Within rSCAN, the iron chromium silicide FeCrSi2 (P21) (+3% uniaxial strain along [100], other dimensions held) is found to have a net magnetic moment of 0.47 μB per atom.

Within DFT (PBEsol), the cobalt nickel silicide CoNiSi4 (P4/mmm) (-1% biaxial strain in the (001) plane) is found to have a lowest optical phonon at the zone centre (negative if imaginary) of 190.7 cm⁻¹.

SiO2 (P6522) (-0.75% uniaxial strain along [0001]) was studied in DFT (PBE), where its volume equals 18.4 Å³ per atom. When unstrained SiO2 (P3221) is measured, the volume is 12.56 Å³/atom (298 K, diffraction).

AgGaOTe (R3m) (at 2 GPa) was studied in DFT-LDA, where its volume equals 17.1 Å³ per atom.

the tungsten molybdenum nitride WMoN2 (P-3m1) (+3% uniaxial strain along [0001]) was studied in DFT (PBEsol), where its density of states within about 0.2 eV of the Fermi level equals 0.489 states/eV per atom and its mean Fermi velocity equals 6.921 10⁵ m/s.

Within DFT (PBEsol), a sheet of WMo3SSe7 is found to have a theoretical smallest direct gap of 1.447 eV.

Within rSCAN, a sheet of HfPtS4 (+0.5% biaxial strain in its plane) is found to have an energy relative to the unstrained cell of 0.373 meV/atom and a mean in-plane stress, positive in tension of 0.453 N/m.

Within HSE03, the aluminum indium nitride Al3InN4 (I4/mmm) is found to have a theoretical smallest direct gap of 4.384 eV.

the Mg-Cd-Sn compound Mg6CdSn (P4/mmm) was studied in DFT (PBEsol), where its density of states within about 0.2 eV of the Fermi level equals 0.429 states/eV per atom.

Within revPBE, Mg2LaTaO6 (R-3) (+2% biaxial strain in the (0001) plane) (remark: doubtful) is found to have a hole mass (harmonic mean over directions) of 1.413 m_e.

Within DFT (PBEsol), Ga2AlAsSb2 (P3m1) (+1.5% biaxial strain in the (0001) plane) (remark: without LO-TO splitting) is found to have a highest zone-center phonon frequency of 344 cm⁻¹.

SnPb2SiGe4 (Amm2) (-0.75% biaxial strain in the (010) plane) was studied in SevenNet-l3i5 (machine-learned potential), where its volume equals 28.8 Å³ per atom.